First-principles data

LuAg2 intermetallic (space group I4/mmm) by revPBE+D3 => formation energy -0.30 eV/atom
xenotime YPO4 (space group I41/amd) by B3LYP => formation energy -3.28 eV/atom
KInS2 (space group C2/c) by r²SCAN+rVV10 => formation energy -1.16 eV/atom
Sr2CaWO6 (space group P21/c) by BEEF-vdW => formation energy -2.87 eV/atom
KAg2SbS4 (space group I-42m) by revPBE => formation energy -0.36 eV/atom
Tl2Cu2SnS4 (space group Ibam) by HSE06+D3 => formation energy -0.40 eV/atom
demicheleite-(Br) (BiSBr) (space group Pnma) by LAK => formation energy -0.61 eV/atom; vs measured: formation enthalpy = -168.2 kJ/mol (powder, 298 K, decomposition pressure measurements)
RuIn3 intermetallic (space group P42/mnm) by r²SCANh => formation energy -0.31 eV/atom